| crystal | symmetry | system | functional | remark | result | experimental value |
|---|---|---|---|---|---|---|
| TaMoSi2C4 | P3m1 | at 4 GPa | GGA-PBEsol | - | volume per atom 12 Å3/atom | - |
| Ta2CrZn | P4/mmm | - | HSE | - | computed band-gap energy 0.0 eV | - |
| Tl3AsS3 | R3m | +0.8% biaxial strain in the (0001) plane | LDA | - | strain energy E_s 0.369 meV/atom; average of the two in-plane principal stresses (tension taken as positive) 0.332 GPa | - |
| Ti8SiC3 | R-3m | - | r2SCAN+rVV10 | - | volume per atom 15 Å3/atom | - |
| ordered InP0.2Sb0.8 | I-4 | at 3 GPa | PET-OMAD-S (machine-learned potential) | - | volume per atom 31 Å3/atom | - |
| Sc2CoNiO6 | P21/c | - | GGA-PBEsol | - | DOS spin polarization near E_F 28.02 %; largest single-site spin moment (m_max) 0.660 μ_B | - |
| NiW | Pm-3m | on the lattice of NiMn | GGA-PBEsol | - | net magnetic moment μ 0.0 Bohr magnetons per atom | - |
| C8H5FN2O6 | P-1 | - | HSE06+D3(BJ) | - | computed band-gap energy 3.9 eV | - |
| CuSn2O3 | P4mm | -0.75% uniaxial strain along [110] | r2SCAN+D3(BJ) | - | avg. transverse strain ε_T 0.206 % | - |
| zircon ScVO4 | - | -3.6% uniaxial strain along [001] | GGA-PBEsol | - | volume per atom 11 Å3/atom | unstrained ScVO4 (I41/amd): volume = 11.79 Å³/atom (296 K, diffraction) |
| octafluoronaphthalene (C10F8) | - | +0.8% uniaxial strain along [010] | HISS | doubtful: the k-points may have missed a band edge, or a crossing of bands | CBM effective mass 6.84 m0 | - |
| KH2PO3Se | Cm | - | HSE06@PBE | - | computed band-gap energy 5.1 eV | - |
| Ag6SnSO8 | I41/amd | -1% biaxial strain in the (110) plane | GAM | - | volume per atom 17 Å3/atom | - |
| V2Pd3 | I4/mmm | -3% uniaxial strain along [110] | OFR2 | - | electronic density of states near the Fermi level (within about 0.2 eV) 0.998 states/eV per atom | - |
| USb2 | Pnma | - | AM05 | - | net magnetic moment μ 0.7 Bohr magnetons per atom | - |
| Ru3Al2Si | Cmmm | +3% biaxial strain in the (100) plane | r²SCAN | - | computed band-gap energy 0.0 eV | - |
| ordered Cd0.5Hg0.5BeS2 | I-42m | - | PET-OMat-S (machine-learned potential) | - | B_0 68 GPa | - |
| CrPt2Ag | P4/mmm | - | r²SCAN | - | lattice parameter a 2.796 Å; lattice constant c 7.786 Å; density 15.01 g/cm^3; mean nearest-neighbor separation 2.690 Å | - |
| YNi2B2 | Fddd | +2% uniaxial strain along [001] | PET-MAD-S 1.6 (machine-learned potential) | doubtful: it relaxed to a cell whose proportions differ from the given one's by over 8% | strain energy E_s 0.841 meV/atom; uniaxial tensile stress (negative in compression) 0.994 GPa | - |
| Co3Al3Si | R-3m | - | HISS | - | B_0 180 GPa | - |
| CoPt3Mn4 | C2/m | - | r²SCAN | not the ground state | computed band-gap energy 0.0 eV | - |
| NaLiRaSnS4 | I-4 | - | mBJ | - | CBM effective mass 0.76 m0 | - |
| HfTiMoPd | P4mm | - | r²SCAN | - | volume per atom 17 Å3/atom | - |
| TaVSi2As2 | P4mm | +2.4% biaxial strain in the (110) plane | PBEsol+DMFT | - | largest lasting magnetic moment of any d shell in the paramagnetic regime 0.113 μ_B; highest instantaneous on-site magnetic moment of the d electrons 1.820 μ_B; QP mass enhancement 1.121 | - |